Computed values

Task: estimate the DFT (LDA) result for In2AlGaSe4 [P1].
Answer: ΔEf -0.52 eV/atom

Task: estimate the SCAN+rVV10 result for ZrSnSe4 [P2/m].
Answer: calculated band-gap energy 0.00 eV

Q: What does PET-OMAD-S (machine-learned potential) give for V5RuGa2 [P-4m2]?
A: The shear modulus (VRH average) is 80.90 GPa, the polycrystalline Young's modulus (Hill) is 211.7 GPa, the second-order elastic constant C11 is 305.2 GPa, the second-order elastic constant C12 is 121.1 GPa, the second-order elastic constant C13 is 117.1 GPa and the second-order elastic constant C33 is 335.9 GPa.

Task: estimate the PET-OMAD-S+D3(BJ) (machine-learned potential) result for Sc3In3TiSe8 [R-3m].
Answer: shear modulus (VRH average) 30.48 GPa, polycrystalline Young's modulus (Hill) 74.20 GPa, second-order elastic constant C11 88.45 GPa, second-order elastic constant C12 20.93 GPa, second-order elastic constant C13 25.18 GPa and second-order elastic constant C33 74.96 GPa

Q: What does N12 give for CuSn4 [Ccce]?
A: The atomic volume is 23.2 A^3/atom.

Task: estimate the PET-MAD-S 1.6+D3(BJ) (machine-learned potential) result for Hg3ZnSeSTe2 [Amm2].
Answer: bulk elastic modulus 50 GPa

Q: What does DFT-r2SCAN give for PtNi [R-3m] ((11-20) in-plane biaxial strain of +1%, no out-of-plane cell relaxation)?
A: The lowest optical-branch frequency at the BZ center (negative for an imaginary mode) is 123.2 cm-1.

Task: estimate the LAK result for ZrCoNiSi2 [I-4m2] (+2% uniaxial strain along [001]).
Answer: near-Fermi-level density of states (DOS, window half-width ≈ 0.2 eV) 0.366 states/eV per atom, spin polarisation of the electronic states near the Fermi level 8.51 % and largest on-site spin moment 1.177 μ_B

Q: What does DFT-PBEsol give for Al2BP2As [P3m1]?
A: The polycrystalline transverse sound velocity is 4.228 km/s and the Debye temperature ΘD from the average sound velocity is 531.4 K.

Task: estimate the rVV10 result for Ti2Sn3S4Se6 [P3m1].
Answer: unit-cell edge length a 3.734 angstrom, lattice parameter c 29.89 angstrom, density 4.849 g/cm³ and mean NN distance 2.636 angstrom

Q: What does GFN1-xTB (tight binding) give for wurtzite boron phosphide [P63mc] (uniaxial ε_[0001] = +1.6%, ε⊥ = 0)?
A: The elastic strain energy is 3.867 meV atom⁻¹ and the uniaxial stress (+ tensile, − compressive) is 6.340 GPa.

Q: What does DFT-HSE06 give for Cs3TeO4F [P-43m]?
A: The unit-cell edge length a is 6.223 angstrom, the density is 4.199 g/cm³ and the mean NN distance is 2.387 angstrom.

Task: estimate the DFT-PBEsol result for Be2CdZnSe4 [P3m1].
Answer: directionally averaged hole effective mass (harmonic mean) 0.398 m_0, shear modulus (VRH average) 28.87 GPa, polycrystalline Young's modulus (Hill) 75.40 GPa, second-order elastic constant C11 99.24 GPa and second-order elastic constant C12 42.94 GPa

Q: What does DFT-HSE06 give for Mg2ScPd3 [P4/mmm] (uniaxial ε_[110] = +3%, ε⊥ = 0)?
A: The lowest optical-branch frequency at the BZ center (negative for an imaginary mode) is 78.17 cm-1.

Q: What does DFT (LDA) give for SrSiO3 (strontium metasilicate) [Pm-3m] (-2.4% strain applied along the [110] axis)?
A: The elastic strain energy is 7.888 meV atom⁻¹ and the uniaxial stress (+ tensile, − compressive) is -11.21 GPa.

Task: estimate the HISS result for Mn2N (dimanganese nitride) [P63/mmc] (external pressure of 4 GPa).
Answer: atomic volume 8.5 A^3/atom

Q: What does DFT (LDA) give for CuCN2 (copper carbodiimide) [Cmcm] (lattice fixed to that of NiCN2)?
A: The calculated band-gap energy is 0.00 eV.

Q: What does TM give for SrSn2Te3 [P-3m1]?
A: The directionally averaged hole effective mass (harmonic mean) is 0.178 m_0.

Task: estimate the DFT-PBEsol result for scheelite-type CaMoO4 [I41/a] (remark: without LO-TO splitting).
Answer: highest optical phonon frequency at Γ 879 cm-1
Experimentally, it has a highest zone-centre phonon of 877 cm⁻¹ (Raman spectroscopy).

Task: estimate the DFT-PBEsol result for CaPtCuSi2 [I-4m2].
Answer: second-order elastic constant C33 205.4 GPa, second-order elastic constant C44 62.13 GPa, Voigt-Reuss-Hill Poisson ratio ν_VRH 0.309, speed of sound (longitudinal, polycrystalline) 5.123 km/s, polycrystalline transverse sound velocity 2.693 km/s and Debye temperature ΘD from the average sound velocity 352.4 K

Task: estimate the SevenNet-0 (machine-learned potential) result for MgLaNi2Sb2 [P-3m1].
Answer: second-order elastic constant C44 24.57 GPa, Voigt-Reuss-Hill Poisson ratio ν_VRH 0.372, speed of sound (longitudinal, polycrystalline) 3.939 km/s, polycrystalline transverse sound velocity 1.779 km/s and Debye temperature ΘD from the average sound velocity 217.9 K

Q: What does DFT-PBEsol give for ScLaInSn [F-43m]?
A: The ΔEf is -0.54 eV/atom.

Task: estimate the HISS result for ordered Ta0.5Nb1.5Ni [Amm2] (-1.6% (100) biaxial strain).
Answer: calculated band-gap energy 0.00 eV

Task: estimate the rVV10 result for Hf2TaVS4Se4 [C2/m].
Answer: Voigt-Reuss-Hill Poisson ratio ν_VRH 0.233